When a neutral cadmium vacancy (site 3 of 3) in ordered Cd0.75Zn0.25Se0.5Te0.5 (space group #6) (32-atom cell, from the pure elements) is calculated with MACE-MPA-0 (machine-learned potential), the E_f is 1.7 eV.
We ran HSE06 on gold substituting for copper in Cu1 Ir1 Zn6 (space group #25) (1 in 4) and found that its DOS within ~0.4 eV of E_F is 0.238 states/eV per atom.
When the (101) surface of BaCaPb (space group P4/nmm) (17.8 Å film) is calculated with HSE06 (remark: doubtful: the gap is so narrow that the bands may be crossed or inverted), the calculated minimum direct band gap is 0.252 eV.
When magnesium substituting for aluminum in L21 NbRu2Al (1 in 8) is calculated with BEEF-vdW (remark: doubtful: it includes the strain energy of another functional's geometry), the substitution energy E_sub is 1.5 eV.
When Co3 Ge4 Hf1 Pd3 (space group #6) is calculated with rMS-RPBEl, the calculated energy band gap is 0.0 eV.
We ran r2SCAN on Na substituting for Ca in SrCaSn2O6 (space group Pmn21) (1 in 4) (remark: doubtful) and found that its net spin magnetic moment per cell is 0.230 μB and its maximum local spin moment is 0.021 μB.
We ran r2SCAN on SmOBr (samarium oxybromide) (space group #129) and found that its volume is 22 Å³/atom. Experiment gives it a volume of 20.50 Å³/atom (diffraction).
When the Pt1 Te5 (1 0 0) surface (space group #10) (20.4 Å film) is calculated with HISS (remark: doubtful: it includes the strain energy of another functional's geometry), the surface formation energy is 0.3 J/m2.
When Cl substituting for N in Sc4NS (space group C2/m) (1 in 6) is calculated with LDA (remark: doubtful: it includes the strain energy of another functional's geometry), the substitution energy E_sub is 1.7 eV.
When Ni1 O6 Os1 Tl2 (space group #225) is calculated with r2SCAN+rVV10 (remark: not the ground state), the maximum local spin moment is 1.735 μB.
We ran r2SCAN on the As1 Cu1 Ge1 Zr1 (1 0 0) surface (space group #129) (7.4 Å film) and found that its vacuum work function is 4.6 eV.
We ran r2SCAN on lithium substituting for aluminum (site 2 of 2) in Al4 C5 Zr2 (space group #12) (1 in 12) and found that its substitution energy E_sub is 2.8 eV.
We ran AM05 on Ba3Sr3Sn2PbGe3 (space group C2) (remark: doubtful: it includes the strain energy of another functional's geometry) and found that its heat of formation is -0.7 eV/atom.
When the Co4 Zn1 (1 1 0) surface (space group #87) (7.8 Å film) is calculated with HSE06 (remark: doubtful: the run may have ended in a false, metastable or unconverged electronic or spin state), the total magnetic moment per atom is 1.5 μB/atom.
When a neutral Ag-on-In antisite in Ni4AgIn (space group F-43m) (24-atom cell) is calculated with r2SCAN (remark: doubtful), the net spin magnetic moment per cell is 5.794 μB.
We ran r2SCAN on ordered NbW0.5Mo0.5Se4 (space group #187) and found that its DOS within ~0.4 eV of E_F is 0.393 states/eV per atom.
We ran r2SCANh on Ba2 Mn1 O2 S4 U1 (space group #139) and found that its maximum local spin moment is 4.387 μB.
We ran r2SCAN+D3(BJ) on a (1 0 0)-oriented surface of Sr2CeO4 (distrontium cerate) (space group #55) (6.1 Å film) (remark: doubtful: it includes the strain energy of another functional's geometry) and found that its surface formation energy is 1.4 J/m2.
We ran LDA+U on Ca2ZnO3 (space group Immm) and found that its lowest zone-center optical phonon frequency (negative if imaginary) is -112.6 cm^-1.
When cobalt substituting for iridium (site 1 of 3) in Ca2 Ge3 In1 Ir4 (space group #21) (1 in 12) is calculated with PBEsol, the DOS within ~0.4 eV of E_F is 0.445 states/eV per atom.
We ran r2SCAN-L on Al4 Co1 Ni1 Ru2 (space group #65) (remark: doubtful: it includes the strain energy of another functional's geometry) and found that its ΔH_mix relative to RuCoAl2 (P4/mmm) and RuNiAl2 (P4/mmm) is -7.855 meV atom⁻¹.
When Be1 Hg1 S2 (space group #31) is calculated with r2SCAN, the heat of formation is -0.7 eV/atom.
When Mn1 Ni5 Rh1 Ta1 (space group #47) is calculated with PBEsol+SOC (remark: doubtful: it includes the strain energy of another functional's geometry), the ΔH_mix relative to TaMnRh6 (P4/mmm) and TaMnNi6 (P4/mmm) is 4.826 meV atom⁻¹.
When a neutral N vacancy in OsCd2C6N6 (space group P-31m) (30-atom cell) is calculated with DD-r2SCANH, the calculated gap between the highest occupied and lowest unoccupied levels is 2.601 eV, the net spin magnetic moment per cell is 1 μB and the maximum local spin moment is 0.371 μB.
We ran PET-OMat-S (machine-learned potential) on the (001) surface of MgNiO3 (space group Pnma) (9.7 Å film) and found that its surface formation energy is 1.2 J/m2.
We ran r2SCAN on B1 Fe6 Ga2 (space group #189) and found that its DOS within ~0.4 eV of E_F is 0.487 states/eV per atom, its DOS spin polarization near E_F is -59.61 %, its maximum local spin moment is 2.760 μB and its m_L (most magnetic element) is 0.066 μB.
We ran HSE06 on the (100) surface of InAl2As3 (space group Pmn21) (6.2 Å film) and found that its EA is 4.6 eV.
We ran PBEsol on the Ag1 La1 Zn2 (0 0 1) surface (space group #62) (10.2 Å film) and found that its surface formation energy is 1.0 J/m2.
When a (1 1 0)-oriented surface of MnAl (manganese aluminum) (space group #221) (10.3 Å film) is calculated with PBEsol, the total magnetic moment per atom is 1.1 μB/atom.
We ran r2SCAN on a (1 1 0)-oriented surface of CdPo (cadmium polonide) (space group #216) (7.1 Å film) and found that its surface formation energy is 0.2 J/m2.
We ran r2SCAN on tin substituting for bismuth in Au4 Bi1 In7 (space group #215) (1 in 4) (remark: doubtful) and found that its substitution energy E_sub is -0.2 eV.
We ran vdW-DF-C09 on copper substituting for palladium in O5 Pd1 Se2 (space group #15) (1 in 4) and found that its net spin magnetic moment per cell is 1 μB and its maximum local spin moment is 0.516 μB.